Calculated properties

When unstrained Pd (Fm-3m) is measured, the volume is 14.71 Å³/atom (diffraction). dhcp Pd (P6₃/mmc) (+0.8% uniaxial strain along [11-20]) was studied in rMS-RPBEl, where its volume equals 14.8 Å³ per atom. SrGa2Bi (P4/mmm) was studied in LAK, where its volume equals 28.2 Å³ per atom. Within DFT-HSE06, Ag2CdSiS4 (Pmn21) (+1.6% biaxial strain in the (010) plane) is found to have a lowest optical phonon at the zone centre (negative if imaginary) of 36.72 cm⁻¹. MgTaPt₆ (Cmmm) was studied in DFT (LDA), where its volume equals 15.1 Å³ per atom. Within r2SCAN+rVV10, WRu₃Co₂ (P6̄m2) is found to have a magnetic moment of 0.62 μB per atom. SrB₂C₂ (P4/mbm) was studied in MACE-MPA-0 (machine-learned potential), where its formation energy equals -0.33 eV per atom. Within optB86b-vdW, Li₃AsO₄ (I4̄2m) is found to have an electron effective mass of 0.61 electron masses. TaPt₂SSe₅ (P3m1) was studied in HISS+SOC, where its density of states within about 0.2 eV of the Fermi level equals 0.195 states/eV per atom. GaIn₄As₃Bi₂ (R3m) (on the lattice of GaIn4As3Sb2) was studied in DFT-r2SCAN (remark: without LO-TO splitting), where its highest zone-center phonon equals 249 cm⁻¹. Li3Ag (Cmmm) was studied in DFT (LDA), where its density of states within about 0.2 eV of the Fermi level equals 0.376 states/eV per atom and its mean Fermi velocity equals 7.260 10⁵ m/s. ordered Ta₅Mo₀.₅W₀.₅ (C2/m) (-1.5% biaxial strain in the (001) plane) was studied in DFT-r2SCAN, where its lattice constant a equals 5.624 Å, its lattice constant b equals 9.085 Å, its lattice constant c equals 8.618 Å, its density equals 16.64 g/cm³, its mean distance to the nearest neighbour equals 2.786 Å and its shortest distance from Mo to its first shell of neighbours equals 2.761 Å. Within PET-OMAD-S (machine-learned potential), Hf₆PtAl₂ (P6̄2m) (remark: without LO-TO splitting) is found to have a highest zone-center phonon of 301 cm⁻¹. Sr₂AgO₄ (I4/mmm) was studied in DFT-HSE06 (remark: without LO-TO splitting), where its highest zone-center phonon equals 645 cm⁻¹. In experiments on SrAl2O4 (P21), the optical gap is 6.5 eV (onset of fundamental absorption in VUV spectra). Within DFT-HSE06, SrAl₂O₄ (C2) is found to have a calculated smallest direct gap of 6.046 eV. Within DFT-r2SCAN, PbCu2SiSe2Te2 (C2) is found to have an electron effective mass of 0.30 electron masses. B₃P₂Sb (Imm2) was studied in DFT-r2SCAN, where its lattice constant a equals 3.361 Å, its lattice constant b equals 10.09 Å, its lattice constant c equals 4.782 Å, its density equals 4.425 g/cm³ and its mean distance to the nearest neighbour equals 2.000 Å. Within PET-MAD-S 1.6 (machine-learned potential), NaSbTe₂ (R3m) is found to have a formation energy of -0.53 eV per atom. AuGaS2 (I-42d) was studied in BEEF-vdW, where its formation energy equals -0.39 eV per atom. PdCu (C2/m) was studied in DFT-r2SCAN, where its density equals 10.64 g/cm³, its mean distance to the nearest neighbour equals 2.563 Å, its lattice constant a equals 8.985 Å, its lattice constant b equals 2.763 Å, its lattice constant c equals 4.434 Å and its β of the conventional cell equals 105.5 °. Within SOGGA, GaSb4P2As3 (Imm2) is found to have a formation energy of 0.26 eV per atom. RbLaO₂ (R3m) was studied in PET-MAD-S 1.6 (machine-learned potential) (remark: without LO-TO splitting), where its highest zone-center phonon equals 416 cm⁻¹. Within PET-OMat-S (machine-learned potential), TaPtAl (Imma) (remark: without LO-TO splitting) is found to have a highest zone-center phonon of 499 cm⁻¹. When AgInS2 (R-3m) is measured, the volume is 19.76 Å³/atom (diffraction). AgInS₂ (P4̄m2) was studied in vdW-DF, where its volume equals 27.2 Å³ per atom. Within DFT-r2SCAN, ordered Zr₀.₇₅Ti₀.₂₅Se₂ (Cm) is found to have a bulk modulus of 59 GPa. Within DFT-HSE06, BaSnN (P4₂/mmc) (remark: doubtful: it includes the strain energy of another functional's geometry) is found to have a formation energy of -0.08 eV per atom. Within DFT-r2SCAN, WPt₅ (P6̄2m) (+1% uniaxial strain along [1-100]) is found to have a lattice constant a of 4.847 Å, a lattice constant c of 4.546 Å, a density of 20.96 g/cm³, a mean distance to the nearest neighbour of 2.751 Å, a shortest distance from W to its first shell of neighbours of 2.768 Å and a longest distance from W to its first shell of neighbours of 2.811 Å. Within DD-r2SCANH, MgIn2Se4 (I-4) is found to have a calculated band gap of 2.78 eV. Experiment gives unstrained YN (Fm-3m) a density of 5.89 g/cm³ (X-ray density). Within DFT-HSE06, rock-salt YN (Fm3̄m) (+1.5% biaxial strain in the (001) plane) is found to have a density of 5.749 g/cm³, a mean distance to the nearest neighbour of 2.422 Å, a shortest distance from Y to its first shell of neighbours of 2.422 Å, a longest distance from Y to its first shell of neighbours of 2.477 Å and a strain normal to the (001) plane of -0.782 %. CdRhNiIn (F4̄3m) was studied in DFT-HSE06, where its volume equals 15.7 Å³ per atom. Al₂Si₂S₅O (Cm) was studied in SevenNet-0 (machine-learned potential), where its bulk modulus equals 60 GPa. Within optB86b-vdW, SnPb₄S₂Te₃ (Cm) is found to have a calculated band gap of 0.41 eV. KLi₂SbS₄ (I4̄2m) was studied in DD-PBE0, where its calculated band gap equals 3.96 eV.